Simulation summary

Sr$_{6}$Ca$_{2}$YO$_{9}$ in R-3; phonons alone in r2SCAN, at 300 K; r2SCAN electron mean free path at room temperature, including any spin-orbit correction 12.1 nm; resistivity due to electron-phonon scattering at room temperature 32.62 μΩ-cm
ScAsS in P3m1; linear response in LDA; highest Stoner factor 0.43
MgZnO2 in P63/mmc; r²SCAN; volume per atom 12 Å³/atom
KMgPO4 in P21; r²SCAN; volume per atom 15 Å³/atom
KCaLa(O$_{2}$)F$_{4}$ in Cm; GGA-PBEsol; volume per atom 16 Å³/atom
Zn$_{2}$Sc$_{2}$O$_{5}$ in R3m; DD-RSH-CAM with spin-orbit coupling; calculated bandgap difference (lowest direct − fundamental, DD-RSH-CAM) 0.00 eV
BaZrS$_{3}$(10-13) in P6$_{3}$/mmc; r2SCAN+U (remark: perhaps lowered by a distortion); surface formation energy 0.6 J/m^2
KCl in P6$_{3}$/mmc; HSE; calculated bandgap energy 6.1 eV; vs lab value: KCl (Fm-3m): band gap 8.5 eV